Calculated properties

[GGA-PBE] GeSi2O6 [C2], +2.4% uniaxial strain along [100]: computed lowest direct band-gap energy E_dir = 4.686 eV
[HSE06@PBE] InGaS3 [R-3]: computed lowest direct band-gap energy E_dir = 1.303 eV [experimental value: InGaS3 (P61): band gap = 2.73 eV (imaging spectroscopic ellipsometry)]
[GFN1-xTB (tight binding)] Mo3Se8Sn [P-6m2, No. 187] (remark: doubtful: it relaxed to a cell whose proportions differ from the given one's by over 8%): computed lowest direct band-gap energy E_dir = 0.639 eV
[GGA-PBEsol] O3SiZn [R32, No. 155], -2% uniaxial strain along [0001]: computed lowest direct band-gap energy E_dir = 3.687 eV